Simulation summary

According to PBEsol, zinc-blende ZnS (F-43m) has an E_form of -0.8 eV atom⁻¹. As measured, it has a formation enthalpy of -206.1 kJ/mol, or -1.068 eV/atom. At the MACE-MPA-0 (machine-learned potential) level, Ti2Se3Te (P3m1) (remark: doubtful: it includes the strain energy of another functional's geometry) shows an E_form of -0.9 eV atom⁻¹. At the LDA level, GaAlAsSb (Pm) (remark: doubtful: it includes the strain energy of another functional's geometry) shows an E_form of -0.2 eV atom⁻¹. According to AM05, ilmenite sodium antimonate (remark: doubtful: it includes the strain energy of another functional's geometry) has an E_form of -1.6 eV atom⁻¹. At the PBEsol level, Na2SrV4O12 (P4/nbm) shows an E_form of -2.5 eV atom⁻¹. At the PBEsol level, CdZnSnO4 (Pmma) shows an E_form of -1.5 eV atom⁻¹. At the PBE level, Au3Na2 (Immm) shows an E_form of -0.3 eV atom⁻¹. At the PET-MAD-S 1.6 (machine-learned potential) level, Zn6Cd3Mg3Se4S8 (Cm) shows an E_form of -1.1 eV atom⁻¹. At the LDA level, ordered Co2Hf0.5Zr0.5Si2 (Cmmm) shows an E_form of -0.9 eV atom⁻¹. According to revPBE+D3, β-gallium selenide (P63/mmc) (remark: doubtful: it includes the strain energy of another functional's geometry) has an E_form of -0.6 eV atom⁻¹. In the lab, GaSe (phase not stated) shows a formation enthalpy of -161.2 kJ/mol, or -0.8354 eV/atom. At the LDA level, ordered In0.5Ga0.5P3O9 (P1) (remark: doubtful: it includes the strain energy of another functional's geometry) shows an E_form of -2.3 eV atom⁻¹. According to PBE+D3(BJ), BaO10 (P4/mcc) has an E_form of -0.5 eV atom⁻¹.